{"compound": "ordered Zr0.75Ti0.25O2", "space_group": "I-42m, No. 121", "system": "neutral native Ti interstitial, calculated in a cell of 24 atoms", "method": "PBE+U", "theoretical widest gap in the density of states around EF [eV]": 1.992, "theoretical HOMO-LUMO gap [eV]": 0.634}
{"compound": "Y2Sc2InN5", "space_group": "R-3m, No. 166", "method": "HSE06 hybrid DFT", "theoretical widest gap in the density of states around EF [eV]": 1.565, "theoretical HOMO-LUMO gap [eV]": 1.565}
{"compound": "ordered Ga0.5Al1.5O3", "space_group": "Cm, No. 8", "system": "neutral O vacancy (site 2 of 6), calculated in a cell of 30 atoms", "method": "r2SCAN meta-GGA", "theoretical widest gap in the density of states around EF [eV]": 2.738, "theoretical HOMO-LUMO gap [eV]": 2.738, "observed": "Ga0.5Al1.5O3 (alloy, R-3c): band gap = 7.88 eV (film, XPS energy-loss onset)"}
{"compound": "ordered Ge0.4Si0.6", "space_group": "Cm, No. 8", "system": "substitutional B impurity at the Si site (next to 1 Ge and 3 Si), sublattice concentration 1/18", "method": "LAK", "theoretical widest gap in the density of states around EF [eV]": 0.857, "theoretical HOMO-LUMO gap [eV]": 0.000}
{"compound": "La2YLuO6", "space_group": "Pm", "system": "N substituting for O (next to 2 La, 2 Lu and 1 Y), 1 in 24", "method": "r2SCAN+rVV10", "theoretical widest gap in the density of states around EF [eV]": 2.351, "theoretical HOMO-LUMO gap [eV]": 1.244}
{"compound": "ordered Ge1.5Si1.5N4", "space_group": "Pm, No. 6", "system": "substitutional C impurity at the N site (site 1 of 8), C doping level: 6.25%", "method": "HSEsol", "remark": "doubtful", "theoretical widest gap in the density of states around EF [eV]": 1.923}
{"compound": "cubic rubidium magnesium hydride", "method": "HSE06@PBE", "theoretical widest gap in the density of states around EF [eV]": 3.345, "theoretical HOMO-LUMO gap [eV]": 3.345}
{"compound": "Na4Mg4Sb3P", "space_group": "Cm", "method": "revPBE", "theoretical widest gap in the density of states around EF [eV]": 0.649, "theoretical HOMO-LUMO gap [eV]": 0.649}
{"compound": "ordered MgTe0.25Se0.75", "space_group": "P-43m, No. 215", "system": "substitutional Cl impurity at the Se site, sublattice concentration 1/12", "method": "DFT (PBEsol)", "remark": "doubtful: the moment doesn't fit the electron count, so bands are partly filled on this k-mesh", "theoretical widest gap in the density of states around EF [eV]": 1.672, "theoretical HOMO-LUMO gap [eV]": 0.000}
{"compound": "YSc3In3N7", "space_group": "R3m, No. 160", "system": "substitutional O impurity at the N site (site 7 of 7), O doping level: 4.76%", "method": "DFT (PBE)", "remark": "doubtful: the moment doesn't fit the electron count, so bands are partly filled on this k-mesh", "theoretical widest gap in the density of states around EF [eV]": 0.776, "theoretical HOMO-LUMO gap [eV]": 0.000}
{"compound": "ordered WS0.5Se1.5", "space_group": "P-6m2, No. 187", "system": "neutral Se on the S site, calculated in a cell of 36 atoms", "method": "GFN1-xTB (tight binding)", "theoretical widest gap in the density of states around EF [eV]": 0.921, "theoretical HOMO-LUMO gap [eV]": 0.921}
{"compound": "Na3ClI2", "space_group": "P-3m1, No. 164", "system": "neutral native Na interstitial, calculated in a cell of 24 atoms", "method": "HSE06 hybrid DFT", "theoretical widest gap in the density of states around EF [eV]": 3.898, "theoretical HOMO-LUMO gap [eV]": 0.000}
{"compound": "laurionite (HPbOCl)", "system": "substitutional Sb impurity at the Pb site, sublattice concentration 1/8", "method": "r2SCAN meta-GGA", "theoretical widest gap in the density of states around EF [eV]": 2.196, "theoretical HOMO-LUMO gap [eV]": 1.144}
{"compound": "β-aluminum fluoride", "method": "HSE06@PBE", "theoretical widest gap in the density of states around EF [eV]": 9.997, "theoretical HOMO-LUMO gap [eV]": 9.997, "observed": "AlF3 (R-3c): band gap = 11.0 eV (approximate value)"}
{"compound": "Sr2H3I", "space_group": "P-3m1, No. 164", "system": "neutral I vacancy, calculated in a cell of 24 atoms", "method": "PBE0", "remark": "doubtful: a missing or small moment may come from starting with too little spin, or none", "theoretical widest gap in the density of states around EF [eV]": 1.057, "theoretical HOMO-LUMO gap [eV]": 0.000, "net spin magnetization integrated over the cell [Bohr magnetons]": 0.000, "largest atomic spin magnetic moment [Bohr magnetons]": 0.000}
{"compound": "CdZn2Te3", "space_group": "Cm", "system": "neutral Zn-on-Cd antisite (site 1 of 2), 36-atom cell", "method": "PBE0@PBE", "theoretical widest gap in the density of states around EF [eV]": 2.400, "theoretical HOMO-LUMO gap [eV]": 2.400}